BaPtF [R-3m] by GGA-PBEsol (remark: without LO-TO splitting) => top optical phonon 238 cm⁻¹
ScAuZnAl [F-43m, No. 216] by GGA-PBEsol (remark: without LO-TO splitting) => top optical phonon 241 cm⁻¹
ScZrRh2 [Fm-3m, No. 225] by LDA (remark: without LO-TO splitting) => top optical phonon 249 cm⁻¹
SnSi5 [I-4m2, No. 119] by PET-OMAD-S (machine-learned potential) (remark: without LO-TO splitting) => top optical phonon 472 cm⁻¹
Hf2Pt2ZnHg [C2/m, No. 12], +0.8% biaxial strain in the (001) plane by r²SCAN (remark: without LO-TO splitting) => top optical phonon 202 cm⁻¹
AcCuOTe [P4/nmm, No. 129], +1% biaxial strain in the (001) plane by r²SCAN (remark: without LO-TO splitting) => top optical phonon 395 cm⁻¹
Cu2Te2S [C2/m, No. 12], +1.5% biaxial strain in the (001) plane by r²SCAN (remark: without LO-TO splitting) => top optical phonon 267 cm⁻¹
Mg2As2S4BrCl [Cm] by GGA-PBEsol (remark: without LO-TO splitting) => top optical phonon 366 cm⁻¹
Cd3Be2S4Se [R3m] by r²SCAN (remark: without LO-TO splitting) => top optical phonon 627 cm⁻¹
InLaPt2Al2 [P-3m1, No. 164] by rev-vdW-DF2 (remark: without LO-TO splitting) => top optical phonon 301 cm⁻¹
N2SeS2O2 [C2/c, No. 15], at 1.5 GPa by PET-OMat-S+D3(BJ) (machine-learned potential) (remark: without LO-TO splitting) => top optical phonon 1115 cm⁻¹
rocksalt zinc monoxide, +0.5% uniaxial strain along [001] by AM05 (remark: without LO-TO splitting) => top optical phonon 254 cm⁻¹ [measured: ZnO (P63mc): highest zone-centre phonon = 552 cm⁻¹ (the silent B1 mode, at 10 K, by inelastic neutron scattering, on a single crystal)]
Fr2BaCl4 [I4/mmm, No. 139] by PET-MAD-S 1.6 (machine-learned potential) (remark: without LO-TO splitting) => top optical phonon 235 cm⁻¹
TaAgCu4 [F-43m, No. 216] by r²SCAN (remark: without LO-TO splitting) => top optical phonon 366 cm⁻¹
hexagonal InGaO3, at 3 GPa by GGA-PBEsol (remark: without LO-TO splitting) => top optical phonon 667 cm⁻¹
ZrRhPdAg [Pmmm, No. 47] by GGA-PBEsol (remark: without LO-TO splitting) => top optical phonon 214 cm⁻¹
Ta5Ru [C2/m, No. 12], +3% uniaxial strain along [010], other dimensions held by PET-OMat-S (machine-learned potential) (remark: without LO-TO splitting) => top optical phonon 185 cm⁻¹
I2Br [C2, No. 5], +3% uniaxial strain along [010], other dimensions held by vdW-DF-C09 (remark: without LO-TO splitting) => top optical phonon 170 cm⁻¹
Au2InAlS2Se2 [C2, No. 5], -1% biaxial strain in the (010) plane by r²SCAN (remark: without LO-TO splitting) => top optical phonon 464 cm⁻¹
CsPbInCl6 [P312, No. 149], -0.8% uniaxial strain along [11-20] by MACE-MPA-0 (machine-learned potential) (remark: without LO-TO splitting) => top optical phonon 253 cm⁻¹
Na4RaP2 [R-3m, No. 166], -3% uniaxial strain along [1-100], other dimensions held by HSE (remark: without LO-TO splitting) => top optical phonon 264 cm⁻¹
La4S2TeSeH4 [C2/m, No. 12], -1.5% biaxial strain in the (010) plane by GGA-PBEsol (remark: without LO-TO splitting) => top optical phonon 1110 cm⁻¹
LaSb2O4Cl [P4/mmm, No. 123] by GGA-PBEsol (remark: without LO-TO splitting) => top optical phonon 520 cm⁻¹
Ir5Cd [P4/mmm, No. 123] by HSE (remark: without LO-TO splitting) => top optical phonon 210 cm⁻¹
TiMoGe [Pmm2, No. 25] by GGA-PBEsol (remark: without LO-TO splitting) => top optical phonon 322 cm⁻¹
CoPdNi2N [P4/mmm, No. 123] by MACE-MPA-0 (machine-learned potential) (remark: without LO-TO splitting) => top optical phonon 469 cm⁻¹
TaRh [P21/m] by GGA-PBEsol (remark: without LO-TO splitting) => top optical phonon 212 cm⁻¹
TlCdRhCl6 [P312, No. 149], -0.5% biaxial strain in the (10-10) plane by r²SCAN (remark: without LO-TO splitting) => top optical phonon 309 cm⁻¹
IrCu2Al4 [Cmmm, No. 65] by r²SCAN (remark: without LO-TO splitting) => top optical phonon 396 cm⁻¹
TiMo3Se2Te6 [P3m1], +2% uniaxial strain along [1-100] by r2SCAN+rVV10 (remark: without LO-TO splitting) => top optical phonon 321 cm⁻¹
V3B4 [Immm, No. 71], +1% uniaxial strain along [100] by r²SCAN (remark: without LO-TO splitting) => top optical phonon 907 cm⁻¹
Ca8SnGeP2 [I4/mmm], at 3 GPa by GGA-PBEsol (remark: without LO-TO splitting) => top optical phonon 245 cm⁻¹